Simulation summary

At the HSE06 hybrid DFT level, monoclinic BaCaZn2Bi2H2 (space group Pm) (2/2 SL) shows a calculated density of 6.608 g cm⁻³, a mean nearest-neighbour distance of 2.183 Å, a length of lattice vector a of 5.114 Å, a lattice parameter b of 4.570 Å, a unit-cell parameter c of 15.66 Å and a lattice parameter β (conventional cell) of 90.27 deg.
According to HSE06 hybrid DFT, tetragonal ZnSe (space group P42/mnm) has a calculated density of 4.918 g cm⁻³, a mean nearest-neighbour distance of 2.445 Å, a length of lattice vector a of 6.940 Å, a unit-cell parameter c of 4.048 Å and an average distance d_avg from Zn to the 4 nearest atoms of 2.473 Å. In experiments on ZnSe (F-43m), the density is 5.3 g/cm³ (polycrystal, hot-pressed).
At the HSE06 hybrid DFT level, tetragonal HgCdSe2 (space group I-42d) shows a calculated density of 6.672 g cm⁻³, a mean nearest-neighbour distance of 2.667 Å, a length of lattice vector a of 6.160 Å, a unit-cell parameter c of 12.36 Å and an average distance d_avg from Hg to the 4 nearest atoms of 2.677 Å.
At the r2SCAN meta-GGA level, hexagonal Ti4Ga2GeC (space group P-6m2) (2/2 SL) shows a calculated density of 5.714 g cm⁻³, a mean nearest-neighbour distance of 2.510 Å, a length of lattice vector a of 3.024 Å, a unit-cell parameter c of 30.49 Å, an average distance d_avg from C to the 6 nearest atoms of 2.097 Å and an average distance d_avg from Ge to the 6 nearest atoms of 2.748 Å.
According to r2SCAN meta-GGA, Zr4CoRh (space group P4/mmm) (1 + 1 superlattice) has a calculated density of 7.664 g cm⁻³, a mean nearest-neighbour distance of 2.826 Å, a length of lattice vector a of 3.274 Å, a unit-cell parameter c of 10.65 Å, an average distance d_avg from Rh to the 8 nearest atoms of 2.839 Å and an average distance d_avg from Co to the 8 nearest atoms of 2.812 Å.
At the DFT (PBEsol) level, monoclinic ZnCdSb2P2 (space group Pm) (1/1 SL) shows a calculated density of 6.294 g cm⁻³, a mean nearest-neighbour distance of 2.642 Å, a length of lattice vector a of 5.756 Å, a lattice parameter b of 3.702 Å, a unit-cell parameter c of 6.429 Å and a lattice parameter β (conventional cell) of 111.5 deg.
According to DFT (PBEsol), Ce2CuAgO2S2 (space group P21/m) (2 + 2 superlattice) has a calculated density of 6.992 g cm⁻³, a mean nearest-neighbour distance of 2.379 Å, a length of lattice vector a of 7.738 Å, a lattice parameter b of 3.811 Å, a unit-cell parameter c of 8.853 Å and a lattice parameter β (conventional cell) of 94.78 deg.
At the r2SCAN meta-GGA level, rutile CoF2 shows a calculated density of 4.652 g cm⁻³, a mean nearest-neighbour distance of 1.999 Å, a length of lattice vector a of 4.648 Å, a unit-cell parameter c of 3.202 Å and an average distance d_avg from Co to the 6 nearest atoms of 2.036 Å. Measurements on it find a density of 4.46 g/cm³ (tetragonal) and a = 4.695, c = 3.177 Å (diffraction).
According to r2SCAN meta-GGA, trigonal CoNiIr4Si4 (space group P-3m1) (2/2 SL) has a calculated density of 12.50 g cm⁻³, a mean nearest-neighbour distance of 2.375 Å, a length of lattice vector a of 3.917 Å, a unit-cell parameter c of 19.98 Å, an average distance d_avg from Ni to the 6 nearest atoms of 2.443 Å and an average distance d_avg from Co to the 6 nearest atoms of 2.434 Å.
At the r2SCAN meta-GGA level, trigonal Sr3Pb3N2Bi2 (space group P-3m1) (2/2 SL) shows a calculated density of 7.825 g cm⁻³, a mean nearest-neighbour distance of 2.692 Å, a length of lattice vector a of 7.175 Å, a unit-cell parameter c of 12.66 Å, an average distance d_avg from Sr to the 2 nearest atoms of 2.561 Å and an average distance d_avg from Pb to the 2 nearest atoms of 2.455 Å.
According to r2SCAN meta-GGA, monoclinic In2GaAlSb2As2 (space group Cm) (2/2 SL) has a calculated density of 5.212 g cm⁻³, a mean nearest-neighbour distance of 2.564 Å, a length of lattice vector a of 14.37 Å, a lattice parameter b of 4.328 Å, a unit-cell parameter c of 7.492 Å and a lattice parameter β (conventional cell) of 100.2 deg.
According to r2SCAN meta-GGA, Ba2MoWO8 (space group I-4) (1 + 1 superlattice) has a calculated density of 5.620 g cm⁻³, a mean nearest-neighbour distance of 1.945 Å, a length of lattice vector a of 5.637 Å, a unit-cell parameter c of 12.69 Å, an average distance d_avg from W to the 4 nearest atoms of 1.793 Å and an average distance d_avg from Mo to the 4 nearest atoms of 1.776 Å.
At the DFT (PBEsol) level, LaMnGa (space group P4/nmm) shows a calculated density of 6.912 g cm⁻³, a mean nearest-neighbour distance of 2.712 Å, a length of lattice vector a of 4.200 Å, a unit-cell parameter c of 7.178 Å and an average distance d_avg from La to the 9 nearest atoms of 3.164 Å.
According to r2SCAN meta-GGA, VRu3 (space group Pm-3m) has a calculated density of 10.93 g cm⁻³, a mean nearest-neighbour distance of 2.669 Å, a length of lattice vector a of 3.775 Å and an average distance d_avg from Ru to the 12 nearest atoms of 2.669 Å.
At the r2SCAN meta-GGA level, trigonal TiNb (space group P-3m1) (4/4 SL) shows a calculated density of 6.536 g cm⁻³, a mean nearest-neighbour distance of 2.872 Å, a length of lattice vector a of 2.899 Å, a unit-cell parameter c of 19.65 Å, an average distance d_avg from Ti to the 12 nearest atoms of 2.899 Å and an average distance d_avg from Nb to the 12 nearest atoms of 2.974 Å.
According to DFT (PBEsol), cubic Zn2Si (space group Fm-3m) has a calculated density of 5.360 g cm⁻³, a mean nearest-neighbour distance of 2.519 Å, a length of lattice vector a of 5.817 Å and an average distance d_avg from Zn to the 4 nearest atoms of 2.519 Å.